Calculated properties

When N4 Si1 Sn1 Zn2 (Pm, no. 6) is calculated with PET-OMAD-S (machine-learned potential) (remark: without LO-TO splitting), the highest optical phonon frequency at Γ is 902 cm-1.

We ran PBEsol on zinc-blende beryllium sulphide (F-43m, no. 216) (at 3 GPa) (remark: without LO-TO splitting) and found that its highest optical phonon frequency at Γ is 601 cm-1.

We ran r2SCAN on Bi12SnO20 (I23) (-3.6% uniaxial strain along [111], other dimensions held) (remark: without LO-TO splitting) and found that its highest optical phonon frequency at Γ is 655 cm-1.

When C1 Sb1 Sc2 (P6₃/mmc, no. 194) is calculated with HSE06 (remark: without LO-TO splitting), the highest optical phonon frequency at Γ is 533 cm-1.

We ran PBEsol on C4 Si3 Zr1 (P-4m2, no. 115) (remark: without LO-TO splitting) and found that its highest optical phonon frequency at Γ is 831 cm-1.

When Ru1 Si2 Zr2 (Immm, no. 71) (-0.5% strain applied along the [001] axis) is calculated with HSE06 (remark: without LO-TO splitting), the highest optical phonon frequency at Γ is 439 cm-1.

We ran PBEsol on B1 Ba1 Br1 O3 Pb1 (P3, no. 143) (under biaxial strain of +1.2% in the (0001) plane) (remark: without LO-TO splitting) and found that its highest optical phonon frequency at Γ is 1194 cm-1.

When Ag2ZnSiS4 (Pc) (-3% uniaxial strain along [001], other dimensions held) is calculated with PBEsol (remark: without LO-TO splitting), the highest optical phonon frequency at Γ is 524 cm-1.

When Zr3ON (R32) is calculated with SevenNet-0 (machine-learned potential) (remark: without LO-TO splitting), the highest optical phonon frequency at Γ is 459 cm-1.

When Ag1 La1 O1 Se1 (P4/nmm, no. 129) (-1% strain applied along the [001] axis) is calculated with MACE-MPA-0 (machine-learned potential) (remark: without LO-TO splitting), the highest optical phonon frequency at Γ is 421 cm-1.

We ran PBEsol on In2Al5N4As3 (Cm) (remark: without LO-TO splitting) and found that its highest optical phonon frequency at Γ is 689 cm-1.

When WNi4 (R-3m) is calculated with PBEsol (remark: without LO-TO splitting), the highest optical phonon frequency at Γ is 290 cm-1.

We ran PET-OMat-S+D3(BJ) (machine-learned potential) on Hf1 S1 Se1 (P3m1, no. 156) (remark: without LO-TO splitting) and found that its highest optical phonon frequency at Γ is 324 cm-1.

When Al5C3N (P63mc) (+2% biaxial strain in the (0001) plane, other dimensions held) is calculated with PBEsol (remark: without LO-TO splitting), the highest optical phonon frequency at Γ is 851 cm-1. Experimentally, unstrained Al5C3N (P63mc) has a highest zone-centre phonon of 855 cm⁻¹ (powder, Raman backscattering).

We ran HSE06 on Ca2 La1 S3 (P-3m1, no. 164) (remark: without LO-TO splitting) and found that its highest optical phonon frequency at Γ is 306 cm-1.

When NiAs-type aluminium phosphide is calculated with HSE06 (remark: without LO-TO splitting), the highest optical phonon frequency at Γ is 463 cm-1.

When Sn3Si7 (I-4m2) (-1.5% biaxial strain in the (001) plane) is calculated with PBEsol (remark: without LO-TO splitting), the highest optical phonon frequency at Γ is 470 cm-1.

We ran PBEsol on Be4 Mg1 S1 Se4 (I-4m2, no. 119) (remark: without LO-TO splitting) and found that its highest optical phonon frequency at Γ is 591 cm-1.

When Al1 C1 Mo2 (R-3m, no. 166) is calculated with SOGGA11 (remark: without LO-TO splitting), the highest optical phonon frequency at Γ is 604 cm-1.

We ran r2SCAN on ordered Ge₀.₆Si₀.₄ (I4₁/amd, no. 141) (remark: without LO-TO splitting) and found that its highest optical phonon frequency at Γ is 473 cm-1.

When Co1 Ru1 Si3 V1 (R3m, no. 160) (under biaxial strain of +1% in the (0001) plane) is calculated with r2SCAN (remark: without LO-TO splitting), the highest optical phonon frequency at Γ is 368 cm-1.

When Nb1 Zn2 (Immm, no. 71) (at the lattice parameters of NbPd₂) is calculated with SevenNet-l3i5 (machine-learned potential) (remark: without LO-TO splitting), the highest optical phonon frequency at Γ is 196 cm-1.

We ran HSE06 on HfSi2 (P6222) (remark: without LO-TO splitting) and found that its highest optical phonon frequency at Γ is 358 cm-1.

When Al2C (P63/mmc) is calculated with HSE06+D3(BJ) (remark: without LO-TO splitting), the highest optical phonon frequency at Γ is 719 cm-1.